First-principles data

r²SCANh run on Ba₄O₉Ta₂ (P6̄) (remark: without LO-TO splitting) finished: top zone-centre optical mode = 825 cm⁻¹
r2SCAN run on GePRu₂ (P2₁/c) finished: r2SCAN λ⟨ω²⟩ with spin-orbit correction where applied = 151 meV², logarithmic moment ω_log of the Eliashberg spectral function at the r2SCAN level, after any spin-orbit correction = 18.6 meV
HSE06 run on LaAsP4 (P21/m), temperature: 300 finished: lattice thermal conductivity along the c axis at 300 K (BTE, HSE06) = 5.29 W m-1 K-1
PBEsol run on 1T-TiSe2 (P-3m1) finished: magnetic moment = 0.00 Bohr magnetons per atom
r²SCAN+rVV10 run on Ba4Sb2O (I4mm) finished: shear modulus = 21 GPa, elastic modulus = 53 GPa
r2SCAN run on GeHHf (Cmcm) finished: magnetic moment = 0.00 Bohr magnetons per atom
r²SCAN+rVV10 with independent particles and HSE06's gap, where absorption reaches 1 per μm run on BiCuP₂Se₆ (R3̄), gap: HSE06, wavelength: 589, thickness: 500 (remark: by direct transitions alone, 0.29 eV above the indirect gap) finished: threshold energy hν for an absorption coefficient of 1 per micron = 2.23 eV
r2SCAN run on RbLiCdSe2 (I-4m2) finished: density = 4.44 g cm⁻³, energy relative to the most stable decomposition products = -30 meV/atom, atomisation energy per atom = 2.91 eV atom⁻¹
PBEsol run on Al₃CTi₅ (P6₃/mcm) finished: calculated bandgap energy = 0.00 eV
r²SCAN+rVV10 run on Al₄CdSSb₄ (I4̄) finished: magnetic moment = 0.00 Bohr magnetons per atom
r²SCAN+rVV10 run on GaIn₂Se₄Tl (I222) finished: density = 6.39 g cm⁻³, energy relative to the most stable decomposition products = 49 meV/atom, atomisation energy per atom = 3.30 eV atom⁻¹
r²SCAN+rVV10 run on Li₂Pt₂Sn (P1̄) finished: volume = 15.1 Å³ per atom
HSE06 run on BiMg₂O₄ (Fd3̄m) finished: calculated Eg^dir = 1.29 eV
r²SCAN+rVV10 run on Be₂CdSe₃(010) slab (Cmc2₁) finished: specific surface energy = 0.56 J/m²
DD-RSH-CAM with spin-orbit coupling run on BeS₅Zn₄ (I4̄) finished: offset of the lowest direct gap above the band gap calculated with DD-RSH-CAM = 0.00 eV
r2SCAN run on AlCaO₆ScSi (P2₁/c) finished: clamped-ion permittivity ε∞ computed with the r2SCAN functional = 3.16
r2SCAN run on PtAu7 (Fm-3m) finished: ΔEf = 0.00 eV atom⁻¹
r²SCAN+rVV10 run on BaCa₂MgO₈Si₂ (P3̄) finished: ΔEf = -3.33 eV atom⁻¹
r2SCAN run on IrOY₃ (Cmcm) finished: shear modulus = 41 GPa, elastic modulus = 108 GPa
the Boltzmann equation for a metal (on r²SCAN's electron-phonon coupling, with PBEsol's spin-orbit correction) run on C₂VW₂ (R3̄m) finished: r2SCAN electron mean free path at 300 K, including any spin-orbit correction = 2.7 nm, phonon-limited electrical resistivity at 300 K = 42.45 micro-ohm cm, line resistivity at 8 nm linewidth and 300 K (square cross-section, r2SCAN with any spin-orbit coupling correction) = 43.6 micro-ohm cm, electron transport relaxation time τtr at 300 K (Drude model, r2SCAN, incl. any SOC correction) = 5.3 fs, resistivity anisotropy ρ_max/ρ_min (r2SCAN, with any spin-orbit correction) = 2.10, lowest principal value of ρe-ph at 300 K from r2SCAN with any correction for spin-orbit interaction = 35.05 micro-ohm cm
r²SCAN, from the optical spectrum run on FeB-type HfB (Pnma) finished: intraband plasma energy ħω_p = 4.85 eV
optB86b-vdW run on CdI2-type palladium ditelluride finished: volume = 24.6 Å³ per atom; vs measured: volume 23.90 Å³/atom (113 K, diffraction)
r²SCAN+U run on Nb₂Ni₄O₉(101̄3) slab (P3̄c1) finished: specific surface energy = 1.29 J/m²
DD-RSH-CAM with spin-orbit coupling run on TaNb3V4O20 (Pm) finished: calculated bandgap energy = 4.69 eV